Simulation summary

Within PBEsol, cubic Na3Bi (remark: without LO-TO splitting) is found to have a highest zone-center phonon of 155 cm⁻¹.

Within PBE+D3(BJ), Cd1 Cl2 (space group R-3m, no. 166) (+2% biaxial strain parallel to (0001)) (remark: without LO-TO splitting) is found to have a highest zone-center phonon of 217 cm⁻¹.

Within r2SCAN, Tl2Te5 (space group I4/m) (remark: without LO-TO splitting) is found to have a highest zone-center phonon of 156 cm⁻¹.

Al2 Cu4 Pt1 (space group R3m, no. 160) was studied in PET-OMAD-S (machine-learned potential) (remark: without LO-TO splitting), where its highest zone-center phonon equals 345 cm⁻¹.

Al5 As3 P2 (space group R3m, no. 160) was studied in PBE+D3 (remark: without LO-TO splitting), where its highest zone-center phonon equals 454 cm⁻¹.

Within PBE, GeSiC2 (space group R3m) (remark: without LO-TO splitting) is found to have a highest zone-center phonon of 897 cm⁻¹.

Ge1 Pd2 Si1 (space group P2_1/m, no. 11) was studied in PET-OMat-S (machine-learned potential) (remark: without LO-TO splitting), where its highest zone-center phonon equals 334 cm⁻¹.

C3 W2 Zr1 (space group P-3m1, no. 164) was studied in PET-MAD-S 1.6 (machine-learned potential) (remark: without LO-TO splitting), where its highest zone-center phonon equals 628 cm⁻¹.

Within PBEsol, Ge1 O4 Si1 (space group Cmmm, no. 65) (uniaxial strain ∥ [001]: +1%) (remark: without LO-TO splitting) is found to have a highest zone-center phonon of 876 cm⁻¹.

Ir1 La2 Pd3 Sn4 (space group P4mm, no. 99) was studied in PET-MAD-S 1.6 (machine-learned potential) (remark: without LO-TO splitting), where its highest zone-center phonon equals 196 cm⁻¹.

Ge1 O4 Sn1 (space group Cmmm, no. 65) was studied in LDA (remark: without LO-TO splitting), where its highest zone-center phonon equals 792 cm⁻¹.

As measured, Ga1 Sb1 (F-43m) has a highest zone-centre phonon of 226 cm⁻¹ (by Raman scattering, on a bulk sample). Ga1 Sb1 (-0.75% biaxial strain parallel to (110)) was studied in PBE (remark: without LO-TO splitting), where its highest zone-center phonon equals 213 cm⁻¹.

In experiments on unstrained Mg2 Sn1 (antifluorite, Fm-3m), the highest zone-centre phonon is 221 cm⁻¹ (ceramic, 300 K, Raman spectroscopy). Mg2 Sn1 (space group Fm-3m, no. 225) (in the Mg2Pb lattice) was studied in vdW-DF-cx (remark: without LO-TO splitting), where its highest zone-center phonon equals 240 cm⁻¹.

C1 Ge1 Sn2 (space group P3m1, no. 156) was studied in LDA (remark: without LO-TO splitting), where its highest zone-center phonon equals 536 cm⁻¹.

Within MACE-MPA-0 (machine-learned potential), Pt7 Si4 (space group P-6m2, no. 187) (remark: without LO-TO splitting) is found to have a highest zone-center phonon of 394 cm⁻¹.

As measured, InSb (zinc blende, F-43m) has a highest zone-centre phonon of 180 cm⁻¹ (Raman spectroscopy). NaCl-type InSb was studied in RPBE (remark: without LO-TO splitting), where its highest zone-center phonon equals 89 cm⁻¹.

Pb3 S1 Se1 Te1 (space group P3m1, no. 156) was studied in PBEsol (remark: without LO-TO splitting), where its highest zone-center phonon equals 189 cm⁻¹.

Measurements on unstrained C (diamond, Fd-3m) find a highest zone-centre phonon of 1332 cm⁻¹ (single crystal, Raman). Within non-SCC DFTB (tight binding), C (space group Fd-3m) (-3% uniaxial strain along [001]) (remark: without LO-TO splitting) is found to have a highest zone-center phonon of 1428 cm⁻¹.

Sn6CO (space group P312) was studied in MACE-MPA-0 (machine-learned potential) (remark: doubtful: it relaxed to a cell whose proportions differ from the given one's by over 8%; without LO-TO splitting), where its highest zone-center phonon equals 252 cm⁻¹.

Experimentally, Ga (Cmce) at ambient pressure has a highest zone-centre phonon of 246 cm⁻¹ (Raman scattering). alpha-Ga (under 4 GPa pressure) was studied in PBE (remark: without LO-TO splitting), where its highest zone-center phonon equals 247 cm⁻¹.

Within PET-MAD-S 1.6 (machine-learned potential), F4 Ga1 Tl1 (space group I-4m2, no. 119) (remark: without LO-TO splitting) is found to have a highest zone-center phonon of 609 cm⁻¹.

Within MACE-MPA-0 (machine-learned potential), Al1 La1 Li2 (space group Fm-3m, no. 225) (remark: without LO-TO splitting) is found to have a highest zone-center phonon of 304 cm⁻¹.

Ag2 Ba1 Te4 Zr1 (space group Cmm2, no. 35) was studied in r2SCAN (remark: without LO-TO splitting), where its highest zone-center phonon equals 238 cm⁻¹.

Within PET-OMAD-S (machine-learned potential), vacancy-ordered double perovskite Cs2HfI6 (+1% biaxial strain parallel to (110)) (remark: without LO-TO splitting) is found to have a highest zone-center phonon of 150 cm⁻¹.